{"compound": "Ga5Mn2", "space_group": "P4/mbm, tetragonal", "system": "ε_biax = -1.5% in the (001) plane", "method": "DFT-HSE06", "total magnetic moment per atom [Bohr magnetons per atom]": 0.9, "experimental value": "unstrained Ga5Mn2 (P4/mbm): saturation moment per atom = 0.3871 μB (magnetisation measurement)"}
{"compound": "FeCo2Ni2", "space_group": "R3m", "method": "DFT-PBEsol", "total magnetic moment per atom [Bohr magnetons per atom]": 1.4}
{"compound": "Pt3Fe", "space_group": "P4/mmm, tetragonal", "method": "WC", "remark": "not the ground state", "total magnetic moment per atom [Bohr magnetons per atom]": 0.9, "experimental value": "Fe0.25Pt0.75 (alloy, Fm-3m): saturation moment per atom = 0.94 μB (4.2 K, magnetization)"}
{"compound": "Mn2CuSe4", "space_group": "Fd-3m, cubic", "system": "tetrahedral spin order", "method": "WC", "total magnetic moment per atom [Bohr magnetons per atom]": 0.0}
{"compound": "Pt2VSnSe8", "space_group": "P2/m, monoclinic", "method": "GAM", "total magnetic moment per atom [Bohr magnetons per atom]": 0.1}
{"compound": "Cu2UP2", "space_group": "P-3m1, trigonal", "system": "ε_biax = +2.25% in the (10-10) plane", "method": "HISS", "total magnetic moment per atom [Bohr magnetons per atom]": 0.4}
{"compound": "antifluorite potassium hexachlororhenate", "space_group": "Fm-3m, cubic", "method": "MVS", "remark": "not the ground state", "total magnetic moment per atom [Bohr magnetons per atom]": 0.3}
{"compound": "Ga2PdCo2IrMn2", "space_group": "P4mm, tetragonal", "method": "DFT-PBEsol", "total magnetic moment per atom [Bohr magnetons per atom]": 1.2}
{"compound": "FeNi3", "space_group": "Pmmn, orthorhombic", "system": "ε_biax = -3% in the (001) plane", "method": "AM05", "total magnetic moment per atom [Bohr magnetons per atom]": 1.1, "experimental value": "unstrained Fe0.25Ni0.75 (Pm-3m): saturation moment per atom = 1.22 μB (single crystal, 300 K, atomically ordered, volume magnetization)"}
{"compound": "LaFe7O12", "space_group": "Im-3", "method": "DFT-r2SCAN", "total magnetic moment per atom [Bohr magnetons per atom]": 1.2}
{"compound": "double perovskite TbKCs2Cl6", "method": "r2SCAN50", "total magnetic moment per atom [Bohr magnetons per atom]": 0.6}
{"compound": "Ni2Co3IrTa2", "space_group": "Cmmm, orthorhombic", "method": "DFT-r2SCAN", "total magnetic moment per atom [Bohr magnetons per atom]": 0.2}
{"compound": "MnCr2ZrO8", "space_group": "Cm, monoclinic", "system": "lattice fixed to that of TiCr2MnO8", "method": "DFT-r2SCAN", "total magnetic moment per atom [Bohr magnetons per atom]": 0.6}
{"compound": "AuCu3-type UPb3", "space_group": "Pm-3m", "method": "mBEEF", "total magnetic moment per atom [Bohr magnetons per atom]": 0.0}
{"compound": "CrBi2CoO6", "space_group": "P-1, triclinic", "method": "PBE+U", "total magnetic moment per atom [Bohr magnetons per atom]": 0.4}
{"compound": "MgCoZn2O6", "space_group": "R3", "system": "at 5 GPa", "method": "DFT-r2SCAN", "total magnetic moment per atom [Bohr magnetons per atom]": 0.3}
{"compound": "cobalt(III) selenide", "space_group": "R-3, rhombohedral", "method": "DFT-r2SCAN", "total magnetic moment per atom [Bohr magnetons per atom]": 0.2}
{"compound": "PdNiCo10Mn8", "space_group": "I4/mmm, tetragonal", "system": "ε_biax = -2.4% in the (001) plane", "method": "DFT-r2SCAN", "total magnetic moment per atom [Bohr magnetons per atom]": 1.9}
{"compound": "C6H16CoN10O8", "space_group": "P-1, triclinic", "method": "r2SCAN+D3(BJ)", "total magnetic moment per atom [Bohr magnetons per atom]": 0.1}
{"compound": "Ga2Co4NbMg", "space_group": "P4/mmm, tetragonal", "method": "DFT-r2SCAN", "total magnetic moment per atom [Bohr magnetons per atom]": 0.2}
{"compound": "Mg2Mn3S2Te3", "space_group": "R3m", "method": "DFT-r2SCAN", "total magnetic moment per atom [Bohr magnetons per atom]": 1.5}
{"compound": "Mn3Zr2Sb4", "space_group": "P2/m, monoclinic", "method": "DFT-PBE", "total magnetic moment per atom [Bohr magnetons per atom]": 0.9}
{"compound": "PtNO2F6", "space_group": "Cmmm, orthorhombic", "system": "-0.8% uniaxial deformation along [010]", "method": "HSE06+D3(BJ)", "total magnetic moment per atom [Bohr magnetons per atom]": 0.1}
{"compound": "nickel carbodiimide", "space_group": "Cmcm, orthorhombic", "method": "DFT-r2SCAN", "total magnetic moment per atom [Bohr magnetons per atom]": 0.0}